Calculated properties

Calculations on the (11-20) surface of TaInSe2 in P-6m2 (6.8 Å thick film) with DFT-PBE yield a calculated band gap of 0.00 eV.
With HSE06@PBE, we obtain for the (10-10) surface of 2H-zinc sulfide (13.1 Å thick film) a calculated band gap of 3.48 eV. In the lab, bulk ZnS (2H, P63mc) shows a band gap of 3.91 eV (2 K, gap at Gamma).
Calculations on the (11-20) surface of h-magnesium oxide (10.5 Å thick film) with HSE06@PBE yield a calculated band gap of 4.63 eV. Experiment gives bulk MgO (Fm-3m) a band gap of 7.8 eV (direct).
With HSE06@PBE, we obtain for AlGaO3 in R3c a calculated band gap of 6.00 eV. Experimentally, AlGaO3 (alloy, R-3c) has a band gap of 6.45 eV (film, XPS energy-loss onset).